We ran PET-MAD-S 1.6 (machine-learned potential) on Zn2SeTe (P3m1) and found that its ΔEf is -0.7 eV/atom.
When Hg2SO4 (P2/c) is calculated with r2SCAN+D3(BJ), the harmonic mean of the directional hole effective masses is 0.512 m0.
We ran PBE on Zn4Sn2SiGeN8 (P1) and found that its harmonic mean of the directional hole effective masses is 0.425 m0.
We ran PET-MAD-S 1.6 (machine-learned potential) on HgPbS2 (P4/mmm) and found that its isotropic shear modulus μ (Hill approximation) is 24.68 GPa, its Young's modulus E in the Hill approximation is 65.33 GPa, its elastic stiffness c11 is 95.52 GPa, its elastic stiffness c12 is 52.94 GPa, its elastic stiffness c13 is 38.55 GPa and its elastic stiffness c33 is 104.7 GPa.
When WMoN2 (P-3m1) (-1% uniaxial strain along [0001]) is calculated with PET-OMat-S (machine-learned potential), the atomic volume is 10 Å³/atom.
We ran PBE0@PBE on Ba2ZrSnO6 (P4/mmm) and found that its calculated minimum direct band gap is 4.590 eV. Measurements on BaZr0.5Sn0.5O3 (alloy, Pm-3m) find a band gap of 4.2 eV (UV-vis diffuse reflectance at room temperature).
We ran PBEsol on LiAg7 (Fm-3m) (fixed LiPd7 cell) and found that its Hill-averaged Poisson ratio is 0.366, its vL (polycrystal) is 5.136 km/s, its vt (polycrystal) is 2.359 km/s and its elastic-constant Debye temperature TD is 326.7 K.
We ran PBEsol on Cd3SSeTe (P3m1) (remark: doubtful) and found that its elastic stiffness c44 is 12.38 GPa, its Hill-averaged Poisson ratio is 0.386, its vL (polycrystal) is 3.466 km/s, its vt (polycrystal) is 1.494 km/s and its elastic-constant Debye temperature TD is 163.7 K.